WZr$_{3}$Se$_{8}$ [R$\bar{3}$m] by rVV10 → D$_{calc}$ 5.986 g cm⁻³, average nearest-neighbor distance ⟨d$_{NN}$⟩ 2.655 angstrom, unit-cell edge length a 7.404 angstrom, unit-cell edge length c 19.09 angstrom, average of the 6 shortest interatomic distances from the W site 2.619 angstrom
C$_{14}$H$_{6}$Br$_{2}$O$_{2}$ [P$\bar{1}$] by GW (G0W0 from PBEsol) → calculated minimum direct energy gap 3.005 eV
Zn$_{4}$SnMgO$_{6}$ [P3] by SevenNet-l3i5 (machine-learned potential) → bulk elastic modulus 96 GPa
Nb3Mo2Co [Cmmm] by MACE-MPA-0 (machine-learned potential) → atomic volume 16 Å^3/atom
CuY$_{3}$Mg$_{3}$Si$_{2}$ [P$\bar{6}$2m] by PBEsol → unit-cell edge length a 7.139 angstrom, unit-cell edge length c 4.209 angstrom, D$_{calc}$ 4.106 g cm⁻³, average nearest-neighbor distance ⟨d$_{NN}$⟩ 2.814 angstrom
Ag2Cu3PdSn2 [Pm] by PET-OMat-S (machine-learned potential) → atomic volume 17 Å^3/atom
MgGeAs2 [I-42d], at 2 GPa by DD-PBE0 → calculated minimum direct energy gap 1.381 eV
BiCsS$_{2}$ [R3m] by PET-MAD-S 1.6 (machine-learned potential) (remark: without LO-TO splitting) → highest Γ-point phonon frequency 245 cm⁻¹
C$_{5}$H$_{5}$NTe$_{3}$ [P$\bar{1}$], +2.4% isotropic strain within the (001) plane by r2SCAN+D3(BJ) → strain energy 0.894 meV per atom, mean in-plane normal stress in the tension-positive convention 0.295 GPa
Ga$_{3}$PdPt$_{2}$LaCa$_{2}$ [Amm2] by vdW-DF-cx (remark: doubtful: it includes the strain energy of another functional's geometry) → heat of formation -0.9 eV per atom
ordered Ga$_{0.75}$Al$_{0.25}$Se$_{0.75}$S$_{0.25}$ [P3m1], -1.5% isotropic strain within the (0001) plane by HSE06+D3 → calculated minimum direct energy gap 2.662 eV, strain energy 4.785 meV per atom, mean in-plane normal stress in the tension-positive convention -2.003 GPa
RhTa [Pmma] by optB88-vdW (remark: doubtful: it includes the strain energy of another functional's geometry) → heat of formation -0.5 eV per atom
ZnPd$_{3}$Sr$_{2}$Ge$_{4}$ [P$\bar{4}$m2], +1% [001] uniaxial strain, lateral dimensions fixed by r2SCAN+SOC → electronic DOS in a window of about ±0.2 eV centered on the Fermi energy 0.433 states/eV per atom, strain energy 0.834 meV per atom, applied uniaxial stress (σ > 0 for tension) 1.221 GPa
InFeRuNb [F$\bar{4}$3m], -1.5% isotropic strain within the (001) plane by MACE-MPA-0 (machine-learned potential) → atomic volume 15 Å^3/atom
Ni$_{2}$IrGe$_{4}$ [R$\bar{3}$m] by r²SCAN → heat of formation -0.2 eV per atom
TiZnCu$_{2}$S$_{2}$Se$_{2}$ [Ama2] by PBEsol → net spin moment 0.0 μB/atom
PbCd3S4 [Pm], +0.75% biaxial strain in the (001) plane by TM (remark: doubtful: it relaxed to a cell whose proportions differ from the given one's by over 8%) → conduction-band effective mass 0.36 m_e
LiGeNO [Pmmn] by TASK (remark: doubtful) → hole eff. mass (directional harmonic avg.) 0.770 m_e
CuSrSeF [P4/nmm], -1.5% isotropic strain within the (001) plane by r²SCAN → atomic volume 18 Å^3/atom [experiment: unstrained CuSrSeF (P4/nmm): volume = 18.25 Å³/atom (diffraction)]
Co$_{3}$FeSi$_{2}$ [C2/m], C2/m chemical order, 41% hetero-pairs by HSE06 → net spin moment 0.9 μB/atom
NiCoIr$_{2}$Si$_{2}$ [P3m1] by PBEsol → atomic volume 12 Å^3/atom
In$_{2}$Sr$_{3}$O$_{5}$Se [P4/mmm] by r²SCAN (remark: without LO-TO splitting) → highest Γ-point phonon frequency 703 cm⁻¹
GaMgB$_{4}$ [P6/mmm] by r2SCAN+D3(BJ) → electronic DOS in a window of about ±0.2 eV centered on the Fermi energy 0.138 states/eV per atom
CaGeTe$_{2}$ [P4/mmm] by PET-OMAD-S (machine-learned potential) → lowest q = 0 optical phonon frequency ν$_{opt}$ (minus sign if imaginary) -98.35 cm⁻¹
SnTi$_{2}$PbO$_{6}$ [Amm2] by MVS (remark: doubtful) → conduction-band effective mass 1.35 m_e
AgCo$_{3}$Rh [R3m] by BEEF-vdW → net spin moment 1.2 μB/atom
GaCu$_{3}$ [Fm$\bar{3}$m] by MACE-MPA-0 (machine-learned potential) → heat of formation -0.1 eV per atom
Al$_{2}$SnC [R$\bar{3}$m] by vdW-DF3-opt2 → electronic DOS in a window of about ±0.2 eV centered on the Fermi energy 0.258 states/eV per atom, average Fermi velocity 9.993 10⁵ m/s
C$_{6}$H$_{12}$ [P2$_{1}$/c], external pressure of 1 GPa by HSE06+D3 → atomic volume 7 Å^3/atom [experiment: C6H12 (P21/c) at ambient pressure: volume = 8.02 Å³/atom (110 K, diffraction)]
LiAgSc$_{2}$ [Cmcm] by PET-OMat-S (machine-learned potential) → lowest q = 0 optical phonon frequency ν$_{opt}$ (minus sign if imaginary) 53.20 cm⁻¹
delafossite CuYO$_{2}$ [R$\bar{3}$m] by mTASK → calculated minimum direct energy gap 3.861 eV
VZrCaSrO$_{6}$ [F$\bar{4}$3m] by r²SCAN → net spin moment 0.1 μB/atom